Simulation summary

| formula | space group | case | method | remark | result | measured |
|---|---|---|---|---|---|---|
| pyrochlore Y₂Ru₂O₇ | - | biaxially strained by -2% in the (001) plane | HSE | doubtful: the run may have ended in a false, metastable or unconverged electronic or spin state | largest spin moment on one atom 0.072 μB | unstrained Y2Ru2O7 (cubic pyrochlore, Fd-3m): ordered moment 1.36 μB (for Ru, neutron powder diffraction) |
| cubic Sc₆In₂N | Fm-3m, cubic | - | GGA-PBEsol | - | density of states within about 0.2 eV of the Fermi level 0.885 states/eV per atom; shear modulus (Hill average) 54.44 GPa; Young's modulus (Hill average) 133.5 GPa; elastic constant C11 134.5 GPa; elastic constant C12 54.68 GPa; elastic constant C44 67.04 GPa | - |
| cubic Sr₂ScAuO₆ | Fm-3m, cubic | under 9 GPa | r²SCAN | - | computed smallest direct gap 2.082 eV | - |
| rhombohedral ordered Cs₁.₅K₁.₅Sb | R-3m, rhombohedral | - | DFT-LDA | - | computed band gap 0.00 eV | - |
| TaSi6C3Ge4 | R3m | - | r²SCAN | - | density of states within about 0.4 eV of the Fermi level 0.192 states/eV per atom | - |
| tetragonal Y₂O₂Te | I4/mmm, tetragonal | biaxially strained by +1% in the (110) plane | r²SCAN | - | strain normal to the (110) plane -0.505 % | - |
| monoclinic Si₃CS₈ | C2, monoclinic | - | r²SCAN | - | hole mass (harmonic mean over directions) 1.310 m_e; shear modulus (Hill average) 13.33 GPa; Young's modulus (Hill average) 34.42 GPa; Poisson's ratio (Hill average) 0.291; longitudinal speed of sound in a polycrystal 4.759 km/s | - |
| hexagonal Hf₂N₂Se | P6₃/mmc, hexagonal | biaxially strained by -0.8% in the (0001) plane | PET-OMat-S (machine-learned potential) | - | volume 14.9 Å³/atom | - |
| Sr2LiO2I | R-3m | - | r²SCAN | - | mean electron mass 0.48 m_e | - |
| Sc6ZrTi | Pmm2 | - | rSCAN | - | net moment 0.00 μB/atom | - |
| monoclinic ZrS₂Br₂ | C2/m, monoclinic | - | OFR2 | - | computed smallest direct gap 1.565 eV | - |
| Mn3PtNi2 | Cmmm | - | SCAN | not the ground state; doubtful: it includes the strain energy of another functional's geometry | energy of formation -0.42 eV/atom | - |